{"formula": "InGaTe₂ (indium gallium telluride)", "case": "two-dimensional crystal", "xc": "r²SCAN", "remark": "doubtful", "valence band maximum below the vacuum level [eV]": 5.62}
{"formula": "In2TeSe", "sg": "R3m", "xc": "PBE+D3(BJ)", "cell volume per atom [Å^3/atom]": 32.1}
{"formula": "YScTa₂O₈ (yttrium scandium tantalum oxide)", "sg": "C2, no. 5", "xc": "MACE-MPA-0 (machine-learned potential)", "Hill-averaged shear modulus G_H [GPa]": 56.27, "Young's modulus (Voigt–Reuss–Hill average) [GPa]": 150.7, "polycrystalline Poisson's ratio ν (Hill average)": 0.339, "polycrystalline longitudinal sound velocity [km/s]": 5.672, "polycrystalline transverse sound velocity [km/s]": 2.797, "θ_D from elastic constants [K]": 408.4}
{"formula": "Sn2SeS3", "case": "sheet", "xc": "PET-OMat-S (machine-learned potential)", "lowest q = 0 optical phonon frequency ν_opt (minus sign if imaginary) [cm⁻¹]": 63.65}
{"formula": "smithsonite (ZnCO₃)", "xc": "r²SCAN", "effective mass of electrons [m_0]": 0.70}
{"formula": "Mg₃CdZn₂O₆ (magnesium cadmium zinc oxide)", "sg": "P3m1, no. 156", "case": "+2% biaxial strain in the (0001) plane", "xc": "HSE06@PBE", "calculated lowest direct band-gap energy E_dir [eV]": 2.175}
{"formula": "YRuBi", "sg": "F-43m", "xc": "SCAN", "DOS near E_F (about ±0.2 eV) [states/eV per atom]": 1.209, "average Fermi velocity [10⁵ m/s]": 3.478, "Hill-averaged shear modulus G_H [GPa]": 37.29, "Young's modulus (Voigt–Reuss–Hill average) [GPa]": 99.52, "second-order elastic constant C11 [GPa]": 169.8, "second-order elastic constant C12 [GPa]": 65.27}
{"formula": "LuYGa2O6", "sg": "P4/mmm", "xc": "GGA-PBEsol", "m_h* (harmonic average over directions) [m_0]": 0.766}
{"formula": "LiCuBr₂ (lithium copper bromide)", "case": "two-dimensional crystal, -0.5% uniaxial strain in its plane, at right angles to a shortest lattice vector", "xc": "HSE06+D3(BJ)", "remark": "doubtful: the reference from which the result counts may be unsound", "conduction band minimum below the vacuum level [eV]": 2.71}
{"formula": "Sr₂ZrRuO₆ (strontium zirconium ruthenium oxide)", "sg": "I4/m, no. 87", "case": "+2.4% uniaxial strain along [001]", "xc": "optB88-vdW", "net magnetic moment μ [μB/atom]": 0.20}
{"formula": "cubic Laves phase ScAl₂", "xc": "r²SCAN", "lattice parameter along the a axis [Å]": 7.556, "density [g/cm³]": 3.046, "mean nearest-neighbour (NN) spacing [Å]": 2.825, "measured": "a = 7.58 Å (powder XRD), density 3.017 g/cm³ (X-ray density)"}
{"formula": "elpasolite Rb₂KCrF₆", "xc": "GGA-PBEsol", "net magnetic moment μ [μB/atom]": 0.30}
{"formula": "In₃GaO₆ (indium gallium oxide)", "sg": "R3, no. 146", "case": "+2.4% uniaxial strain along [0001]", "xc": "HSE06@PBE", "calculated electronic band gap [eV]": 2.60}
{"formula": "In₄PSb₃", "sg": "Pmm2, no. 25", "case": "+2.4% uniaxial strain along [001]", "xc": "GGA-PBEsol", "strain energy [meV/atom]": 2.391, "stress along the uniaxial loading direction (positive for tension) [GPa]": 1.017}
{"formula": "TbSm₂FeSi₂ (terbium samarium iron silicide)", "sg": "Pnma, no. 62", "xc": "GGA-PBE", "lattice parameter along the a axis [Å]": 11.62, "b [Å]": 4.148, "c [Å]": 11.29}
{"formula": "GeSi₃", "sg": "R3m, no. 160", "case": "at 3 GPa", "xc": "Tersoff (force field)", "lowest q = 0 optical phonon frequency ν_opt (minus sign if imaginary) [cm⁻¹]": 143.6}